Computed values

Calculations on beta-Ni2P2O7 with PBEsol+DMFT at 600 K, paramagnetic yield a largest instantaneous local moment along one axis by DMFT of 1.93 μB, a paramagnet's largest lasting local moment along one axis by DMFT of 1.90 μB and a gap of the paramagnet by DMFT of 6.0 eV.

With PBEsol+DMFT at 600 K, paramagnetic, we obtain for ZnV2O6 (space group Pbcn) a largest instantaneous local moment along one axis by DMFT of 1.46 μB, a paramagnet's largest lasting local moment along one axis by DMFT of 0.00 μB and a gap of the paramagnet by DMFT of 2.46 eV. When ZnV2O6 (C2/m) is measured, the band gap is 2.09 eV (powder, diffuse reflectance).

With PBEsol+DMFT at 600 K, paramagnetic, we obtain for η-Mn3N2 (space group I4/mmm) a largest instantaneous local moment along one axis by DMFT of 4.28 μB, a paramagnet's largest lasting local moment along one axis by DMFT of 4.17 μB and a paramagnet's gap by DMFT of 0.0 eV.

With r²SCAN+DMFT at 600 K, paramagnetic, we obtain for NiV2Te2O10 (space group P-1) a largest instantaneous local moment along one axis by DMFT of 1.88 μB, a paramagnet's largest lasting local moment along one axis by DMFT of 1.82 μB and a gap of the paramagnet by DMFT of 2.37 eV.

With PBEsol+DMFT at 600 K, paramagnetic, we obtain for V4Cs2O9 (space group I-42d, tetragonal) a largest instantaneous local moment along one axis by DMFT of 1.60 μB, a paramagnet's largest lasting local moment along one axis by DMFT of 0.99 μB and a gap of the paramagnet by DMFT of 0.8 eV.

With PBEsol+DMFT at 600 K, paramagnetic, we obtain for SnMn2MgO6 (space group R3, rhombohedral) a largest instantaneous local moment along one axis by DMFT of 4.80 μB and a paramagnet's largest lasting local moment along one axis by DMFT of 4.78 μB.

Calculations on NiWO4 (space group P2/c) with PBEsol+DMFT at 600 K, paramagnetic yield a largest instantaneous local moment along one axis by DMFT of 1.89 μB, a paramagnet's largest lasting local moment along one axis by DMFT of 1.85 μB and a gap of the paramagnet by DMFT of 3.22 eV. Measurements on it find a band gap of 2.97 eV (wolframite).

With r²SCAN+DMFT at 600 K, paramagnetic, we obtain for Ruddlesden–Popper Ru2Sr3O7 (space group I4/mmm, tetragonal) a largest instantaneous local moment along one axis by DMFT of 1.82 μB, a paramagnet's largest lasting local moment along one axis by DMFT of 1.17 μB and a paramagnet's gap by DMFT of 0.0 eV.